Simulation summary

rev-vdW-DF2 predicts that MnBN2 (P-3m1, no. 164) (P = 8 GPa) has an a of 2.582 angstrom, a c-axis lattice parameter of 12.09 angstrom, a mass density of 4.459 g/cm³, an average nearest-neighbor distance of 1.622 angstrom and a mean Mn-site bond distance (CN = 3) of 1.753 angstrom.

r2SCAN gives ScTaO4 (scandium tantalum oxide) (Pc, no. 7) (ε_biax = -1% in the (010) plane) an a of 4.985 angstrom, a lattice parameter b of 5.120 angstrom, a c-axis lattice parameter of 5.126 angstrom, a mass density of 7.452 g/cm³, an average nearest-neighbor distance of 1.997 angstrom and a minimum first-shell distance around Sc of 2.062 angstrom.

PBEsol gives Cs2CrS2 (cesium chromium sulfide) (Ibam, no. 72) an a of 7.095 angstrom, a lattice parameter b of 13.84 angstrom, a c-axis lattice parameter of 6.381 angstrom, a mass density of 4.050 g/cm³ and an average nearest-neighbor distance of 2.828 angstrom.

PBEsol gives Hf4Zr3N7 (hafnium zirconium nitride) (R-3m, no. 166) an a of 3.194 angstrom, a c-axis lattice parameter of 54.83 angstrom, a mass density of 11.17 g/cm³, an average nearest-neighbor distance of 2.242 angstrom, a minimum first-shell distance around Hf of 2.221 angstrom and a distance from hafnium to the furthest atom in its first coordination sphere of 2.259 angstrom.

PBEsol gives InGaN2 (Pmc21) (-0.75% uniaxial strain along [010]) an a of 3.348 angstrom, a lattice parameter b of 5.800 angstrom, a c-axis lattice parameter of 5.460 angstrom, a mass density of 6.659 g/cm³, an average nearest-neighbor distance of 1.996 angstrom and a minimum first-shell distance around N of 1.937 angstrom.

PBE gives ordered Si0.5Ge0.5C7 (Imm2, no. 44) (ε_biax = +1.5% in the (001) plane) an a of 5.454 angstrom, a lattice parameter b of 5.536 angstrom, a c-axis lattice parameter of 7.723 angstrom, a mass density of 3.829 g/cm³, an average nearest-neighbor distance of 1.609 angstrom and a minimum first-shell distance around C of 1.534 angstrom.

PBE+D3(BJ) predicts that ReSSe (P63mc, no. 186) (P = 4 GPa) has an a of 3.078 angstrom, a c-axis lattice parameter of 12.22 angstrom, a mass density of 9.848 g/cm³, an average nearest-neighbor distance of 2.428 angstrom, a minimum first-shell distance around Se of 2.563 angstrom and a distance from selenium to the furthest atom in its first coordination sphere of 2.563 angstrom.

PBE gives GeSi2O6 (C222) an a of 5.168 angstrom, a lattice parameter b of 9.102 angstrom, a c-axis lattice parameter of 5.698 angstrom, a mass density of 2.785 g/cm³ and an average nearest-neighbor distance of 1.638 angstrom.

PBE gives Co4Cu3Al7 (P3m1) (-0.8% uniaxial strain along [11-20]) an a of 2.750 angstrom, a c-axis lattice parameter of 28.30 angstrom, a mass density of 5.544 g/cm³, an average nearest-neighbor distance of 2.472 angstrom, a minimum first-shell distance around Al of 2.432 angstrom and a distance from aluminum to the furthest atom in its first coordination sphere of 2.852 angstrom.

r2SCAN predicts that ordered PbS0.9Se0.1 (C2/m, no. 12) has an a of 30.29 angstrom, a lattice parameter b of 4.238 angstrom, a c-axis lattice parameter of 8.476 angstrom, a mass density of 7.521 g/cm³, an average nearest-neighbor distance of 2.976 angstrom and a conventional-cell β of 98.05 °.

PBEsol predicts that NbMoN2 (niobium molybdenum nitride) (P-6m2, no. 187) has an a of 2.929 angstrom, a c-axis lattice parameter of 5.434 angstrom, a mass density of 8.918 g/cm³ and an average nearest-neighbor distance of 2.163 angstrom.

PBEsol predicts that the Ru-Co compound RuCo (R-3m, no. 166) (remark: not the ground state) has an a of 2.581 angstrom, a c-axis lattice parameter of 12.38 angstrom, a mass density of 11.16 g/cm³, an average nearest-neighbor distance of 2.545 angstrom, a minimum first-shell distance around Ru of 2.545 angstrom and a distance from ruthenium to the furthest atom in its first coordination sphere of 2.581 angstrom.

PBE gives the Ag-Co-Sn compound Ag2CoSn (Fm-3m, no. 225) (remark: doubtful: the run may have ended in a false, metastable or unconverged electronic or spin state) an a of 6.572 angstrom, a mass density of 9.204 g/cm³ and an average nearest-neighbor distance of 2.846 angstrom.

rev-vdW-DF2 gives TiPtSe4 (titanium platinum selenide) (P-3m1, no. 164) (ε_biax = -2% in the (0001) plane) an a of 3.586 angstrom, a c-axis lattice parameter of 11.41 angstrom, a mass density of 7.305 g/cm³, an average nearest-neighbor distance of 2.536 angstrom, a minimum first-shell distance around Se of 2.501 angstrom and a distance from selenium to the furthest atom in its first coordination sphere of 2.571 angstrom.

PBE+D3(BJ) gives ordered W0.5Mo0.5Te2 (Cm, no. 8) (P = 1 GPa) an a of 13.70 angstrom, a lattice parameter b of 3.493 angstrom, a c-axis lattice parameter of 6.051 angstrom, a mass density of 9.164 g/cm³, an average nearest-neighbor distance of 2.713 angstrom and a minimum first-shell distance around Te of 2.711 angstrom.

PBE gives Pt5RuGe2Si (Pm) (-2% biaxial strain in the (100) plane) an a of 6.561 angstrom, a lattice parameter b of 3.680 angstrom, a c-axis lattice parameter of 6.338 angstrom, a mass density of 15.08 g/cm³, an average nearest-neighbor distance of 2.431 angstrom and a minimum first-shell distance around Si of 2.344 angstrom.

PBEsol predicts that thortveitite-type In2Ge2O7 (C2/m, no. 12) (P = 10 GPa) has an a of 6.588 angstrom, a lattice parameter b of 8.481 angstrom, a c-axis lattice parameter of 4.863 angstrom, a mass density of 6.052 g/cm³, an average nearest-neighbor distance of 1.799 angstrom and a minimum first-shell distance around Ge of 1.721 angstrom. In experiments on In2Ge2O7 (C2/m), a = 6.647, b = 8.773, c = 4.918 Å (300 K, X-ray diffraction, on the paper's own axes).

PBE gives HfO2 (P42/nmc) an a of 3.589 angstrom, a c-axis lattice parameter of 5.229 angstrom, a mass density of 10.38 g/cm³ and an average nearest-neighbor distance of 2.064 angstrom. Experiment gives HfO2 (phase not stated) a density of 10.2 g/cm³.

PBEsol predicts that TaNbO5 (tantalum niobium oxide) (Pmc21, no. 26) (ε_biax = +1.2% in the (010) plane) has an a of 3.601 angstrom, a c-axis lattice parameter of 12.12 angstrom, a mass density of 4.732 g/cm³, an average nearest-neighbor distance of 1.856 angstrom, a minimum first-shell distance around Ta of 1.814 angstrom and a distance from tantalum to the furthest atom in its first coordination sphere of 2.048 angstrom.

PBE predicts that TaCr5N6 (P-6m2) (-1.5% biaxial strain in the (0001) plane) has an a of 2.705 angstrom, a c-axis lattice parameter of 15.94 angstrom, a mass density of 8.630 g/cm³, an average nearest-neighbor distance of 2.035 angstrom, a minimum first-shell distance around Ta of 2.182 angstrom and a distance from tantalum to the furthest atom in its first coordination sphere of 2.182 angstrom.

PBE gives Sr2CoGa3 (P63/mmc) an a of 5.912 angstrom and a c-axis lattice parameter of 8.628 angstrom.

PBE predicts that Sr2CaTi2O7 (I4mm) (-0.75% uniaxial strain along [001]) has an a of 3.929 angstrom, a c-axis lattice parameter of 20.00 angstrom, a mass density of 4.551 g/cm³, an average nearest-neighbor distance of 2.091 angstrom, a minimum first-shell distance around Ca of 2.352 angstrom and a distance from calcium to the furthest atom in its first coordination sphere of 2.788 angstrom.

PBE gives Ba2BiTaO6 (barium bismuth tantalum oxide) (Pmm2, no. 25) (ε_biax = +1.5% in the (100) plane) an a of 4.053 angstrom, a lattice parameter b of 8.161 angstrom, a c-axis lattice parameter of 5.657 angstrom, a mass density of 6.749 g/cm³, an average nearest-neighbor distance of 2.141 angstrom and a minimum first-shell distance around Bi of 2.204 angstrom.

PBEsol gives MgAg2GeS4 (C2, no. 5) an a of 7.987 angstrom, a lattice parameter b of 10.90 angstrom, a c-axis lattice parameter of 5.647 angstrom, a mass density of 4.210 g/cm³ and an average nearest-neighbor distance of 2.329 angstrom.